Simulation summary

GGA-PBEsol predicts that a neutral magnesium-site vacancy (VMg) in Mg<sub>3</sub>NH<sub>3</sub> (Pm-3m, #221) (56-atom simulation cell) has a mean outward shift of the defect site's first shell of neighbours of 0.119 Å and a largest shift of a host atom of 0.153 Å.
GGA-PBE predicts that MoSiC2 (P3m1) has a mean Fermi velocity of 3.657 10⁵ m/s.
GGA-PBE gives a neutral yttrium-site vacancy (VY) (site 3 of 3) in LuY<sub>3</sub>O<sub>6</sub> (R3, #146) (30-atom simulation cell) a mean outward shift of the defect site's first shell of neighbours of 0.295 Å and a largest shift of a host atom of 0.328 Å.
LDA gives Sr2HfRuO6 (I4/m) an energy of formation of -3.0 eV/atom.
LDA gives an ultrathin sheet of beta-MgCl<sub>2</sub> (layer number N = 1) an electron affinity of 2.6 eV.
GGA-PBE gives NbTaSi (P3m1, #156) (remark: without LO-TO splitting) a top optical phonon of 415 cm-1.
LDA gives ordered Ga<sub>0.8</sub>Al<sub>0.2</sub>P<sub>0.4</sub>As<sub>0.6</sub> (R3m, #160) a lattice constant a of 3.914 Å, a lattice constant c of 47.89 Å, a density of 4.645 g/cm³, a mean distance to the nearest neighbour of 2.383 Å and a shortest distance between two atoms of 2.345 Å.
HSE06@PBE predicts that WSeS (P-6m2, #187) has a computed widest gap near the Fermi level of 1.154 eV and a computed gap between filled and empty levels of 1.154 eV. Experiment gives WSeS (P3m1) an optical gap of 1.89 eV (film, 1 layer, 4 K, reflectance contrast and photoluminescence).
r²SCAN predicts that the (001) surface of AgAl (I41/amd) (10.5 Å film) has a computed band gap of 0.0 eV.
rev-vdW-DF2 predicts that Bi<sub>2</sub>S<sub>3</sub> (R-3m, #166) has a volume of 26 Å³/atom. In experiments on Bi2S3 (Pnma), the volume is 25.11 Å³/atom (diffraction).
GGA-PBEsol predicts that Zn<sub>3</sub>F<sub>2</sub>Br<sub>4</sub> (I4/mmm, #139) (remark: doubtful) has a hole mass (harmonic mean over directions) of 1.127 m_e.
PET-OMat-S (machine-learned potential) gives a neutral P vacancy in In2PN (P-4m2) (32-atom cell, from the pure elements) a defect formation energy of 0.7 eV.